DFT results

hexagonal Gd(OH)₃; DFT-PBE; computed energy band gap: 3.33 eV
Ti₂VMoC₄ (#139); DFT-r2SCAN; computed energy band gap: 0.00 eV
SiH₃Cl (#36); DFT-HSE06; computed energy band gap: 6.78 eV
K₂LuTe₂Cl (#194); DD-r2SCANH with spin-orbit coupling; computed energy band gap: 2.53 eV
NaYF₄ (#143); DFT-HSE06; computed energy band gap: 9.90 eV
RbFeBr₃ (#221); DFT-HSE06; computed energy band gap: 3.12 eV
HgV₂O₆ (#12); DFT-HSE06; computed energy band gap: 3.16 eV
Na₃NiH₅ (#107); DFT-r2SCAN; computed energy band gap: 0.48 eV
H₂SiO₂ (#92); evGW0; computed energy band gap: 11.49 eV
Na3Au3Sb2 (R-3m); DFT-HSE06; computed energy band gap: 0.00 eV
TaAs₂ (#12); DFT-HSE06; computed energy band gap: 0.00 eV
LiCu₃HfSe₄ (#215); DFT-HSE06; computed energy band gap: 2.75 eV
Cs₂NaInF₆ (#225); DFT-r2SCAN; computed energy band gap: 6.51 eV
LaYS₄ (#4), start: r²SCAN; GW (G0W0@r2SCAN); computed energy band gap: 1.37 eV
CoI₆ (#88); r2SCAN+U+rVV10; computed energy band gap: 1.37 eV
Co₂VSb (#225); DFT-r2SCAN; computed energy band gap: 0.00 eV
BiHgO₂Cl (#62); DFT-HSE06; computed energy band gap: 2.55 eV
BiCoF₆ (#132); r2SCAN+U; computed energy band gap: 1.60 eV
Lu₃Pt₂ (#148); DFT-r2SCAN; computed energy band gap: 0.00 eV
SrAg₂SiSe₄ (#121); DFT-HSE06; computed energy band gap: 0.95 eV
CaFeOS (#186); DFT-PBE; computed energy band gap: 0.00 eV [experiment: band gap = 1.43 eV (polar hexagonal layered, CaZnOS type, powder, diffuse reflectance UV-visible spectroscopy)]
PbBiO₂Br (#63); DD-r2SCANH with spin-orbit coupling; computed energy band gap: 3.12 eV [experiment: PbBiO2Br (I4/mmm): band gap = 2.47 eV]
BOF (Amm2); DFT-HSE06; computed energy band gap: 8.87 eV
NiAs-type MnSb (P63/mmc); DFT-r2SCAN; computed energy band gap: 0.00 eV
SrGeF₄ (#63); DD-r2SCANH with spin-orbit coupling; computed energy band gap: 7.22 eV
scheelite-type LiErF₄; DFT-HSE06 (remark: 4f levels left out); computed energy band gap: 10.42 eV
La₂BrCl₂ (#12), start: r²SCAN; GW (G0W0@r2SCAN); computed energy band gap: 0.93 eV
MgFe(SO₄)₂ (#12); r2SCAN+U; computed energy band gap: 3.65 eV
Mg2ZrCl2F6 (C2/m); DFT-HSE06; computed energy band gap: 5.78 eV
cotunnite-type CaCl₂ (#62); DD-RSH-CAM; computed energy band gap: 8.32 eV [experiment: CaCl2 (Pnnm): band gap = 10.5 eV (single crystal, XPS and quantum yield)]
Li₂CrH₄ (#139); DFT-HSE06; computed energy band gap: 2.71 eV
BaCo₂S₄ (#87); DFT-r2SCAN; computed energy band gap: 0.11 eV